Calculated properties

We ran PBE0 on TlLu(CO3)2 (P321) and found that its mean atomic volume is 14.0 Å³ per atom.
We ran PBE+U on FeRuBr6 (C2/m) and found that its mean atomic volume is 35.7 Å³ per atom.
We ran r2SCAN+rVV10 on cesium hexachlorogermanate (Fm-3m) and found that its mean atomic volume is 29.0 Å³ per atom. Measurements on it find a volume of 29.56 Å³/atom (diffraction).
We ran r2SCAN+U on PbTiO3 (Fd-3m) and found that its mean atomic volume is 13.5 Å³ per atom. As measured, PbTiO3 (P4mm) has a volume of 12.62 Å³/atom (298 K, diffraction).
When BaGa2Se4 (Cccm) is calculated with HSEsol, the mean atomic volume is 28.3 Å³ per atom.
We ran DFT-PBE on CaHf2SnO6 (Pmn21) and found that its mean atomic volume is 13.6 Å³ per atom.
We ran DFT-PBE on Th2OsTe2 (P-3m1) and found that its mean atomic volume is 34.4 Å³ per atom.
We ran PBE+D3 on KAuTe (P63/mmc) and found that its mean atomic volume is 30.4 Å³ per atom. Experiment gives KAuTe (P63/mmc) a volume of 30.36 Å³/atom (diffraction).
We ran DFT-r2SCAN on NbRhIr2 (P4/mmm) and found that its mean atomic volume is 14.7 Å³ per atom.
We ran DFT-PBE on K4CaSb2 (R-3m) and found that its mean atomic volume is 50.5 Å³ per atom.
We ran DFT-r2SCAN on Ca2SiB2O7 (C2/c) and found that its mean atomic volume is 10.1 Å³ per atom. In the lab, Ca2SiB2O7 (P-421m) shows a volume of 10.19 Å³/atom (diffraction).
When Na2CaSb2 (P4/mbm) is calculated with r2SCAN+rVV10, the mean atomic volume is 30.9 Å³ per atom.